DFT results

Compound	Space group	Case	Theory	Remark	Result	measured
CoNiAl2	P4/mmm	-	DFT-PBEsol	-	volume 11.5 Å³/atom	-
Sc2In3AlN6	Amm2	+3% uniaxial strain along [010]	DFT-PBEsol	-	calculated smallest direct gap 1.547 eV	-
In3CuSn2	Immm, orthorhombic	using the Ag3CuSn2 cell parameters	DFT (r2SCAN)	-	mean distance to the nearest neighbour 2.760 Å; mean distance from the In site to its first shell of neighbours 2.901 Å	-
ordered In0.75Ga0.25P	P3m1, trigonal	ε_[1-100] = +2%, uniaxial	GFN1-xTB (tight binding)	-	energy relative to the unstrained cell 2.439 meV/atom; uniaxial stress, positive in tension 1.551 GPa	-
Ag	Fm-3m, cubic	-	PBE+D3(BJ)	-	volume 16.8 Å³/atom	volume 17.06 Å³/atom (diffraction)
RuFeS4	P2/m, monoclinic	-	DFT (r2SCAN)	-	calculated smallest direct gap 1.513 eV	-
ordered W0.25Mo0.75Se0.5Te1.5	Imm2, orthorhombic	strained +0.75% in shear between [001] and [100]	rVV10	-	mean distance to the nearest neighbour 2.702 Å; shortest distance from W to its first shell of neighbours 2.752 Å; longest distance from W to its first shell of neighbours 2.761 Å	-
NaBrF2	R-3m	-	PET-MAD-S 1.6 (machine-learned potential)	doubtful: the cell is unstable against strain in DFT	elastic constant C11 -341.5 GPa; elastic constant C12 365.6 GPa; elastic constant C13 19.88 GPa; elastic constant C33 149.0 GPa; elastic constant C44 -349.7 GPa	-
RuAl3	P-6m2, hexagonal	-	DFT-PBEsol	-	density 5.010 g/cm³; mean distance to the nearest neighbour 2.604 Å; lattice constant a 2.875 Å; lattice constant c 8.431 Å; mean distance from the Ru site to its 6 nearest neighbours 2.521 Å	-
geikielite (MgTiO3)	R-3, rhombohedral	-	PBEsol0	-	calculated smallest direct gap 6.001 eV	band gap 3.7 eV (geikielite)
TiRu2Cu	P4/mmm, tetragonal	using the TiRu2Al cell parameters	DFT-PBE	-	density of states within about 0.2 eV of the Fermi level 1.233 states/eV per atom; mean Fermi velocity 3.144 10⁵ m/s	-
BC2N	Pmm2, orthorhombic	-	DFT-PBE	-	calculated smallest direct gap 1.882 eV	-
MoSi2-type FeAl2	I4/mmm	-	PET-OMat-S (machine-learned potential)	without LO-TO splitting	highest zone-center phonon 459 cm-1	-
CuZn5O6	Cm	-	DFT-PBE	-	volume 12.3 Å³/atom	-
NaTlZn2F6	Pmm2	at 2.5 GPa	DFT-PBEsol	-	longest distance from Tl to its first shell of neighbours 2.962 Å; change in volume -2.995 %	-
GeSi5C5Sn	R3, rhombohedral	-	MS2	-	hole mass (harmonic mean over directions) 0.607 m_e	-